When A15 Fe is calculated with HSE06 hybrid DFT, the single-crystal elastic constant C44 is 24.05 GPa, the largest local magnetic moment (spin contribution) is 3.164 μ_B, the Poisson's ratio (Voigt–Reuss–Hill average) is 0.353, the aggregate compressional wave velocity VP is 5.364 km s⁻¹, the polycrystalline shear wave velocity is 2.559 km s⁻¹ and the θD from the mean sound velocity is 366.9 K. In the lab, Fe (Im-3m) shows a longitudinal speed of sound of 5.85 km/s (polycrystal, 293 K), a transverse speed of sound of 3225 m/s (polycrystal, soft iron) and a Debye temperature of 470 K (compiled low-temperature limit). In the lab, Fe (α) shows a Poisson's ratio of 0.29 (298 K, isotropic solid). In the lab, Fe (γ (fcc)) shows an ordered moment of 0.7 μB (for Fe, precipitates in fcc copper, 1.5-4.6 K, neutron diffraction).
We ran HISS on Ga2In2As3Sb [P3m1, no. 156] and found that its single-crystal elastic constant C44 is 31.29 GPa, its Poisson's ratio (Voigt–Reuss–Hill average) is 0.258, its empirical-model Hv is 5.692 GPa, its aggregate compressional wave velocity VP is 4.550 km s⁻¹, its polycrystalline shear wave velocity is 2.600 km s⁻¹ and its θD from the mean sound velocity is 288.0 K.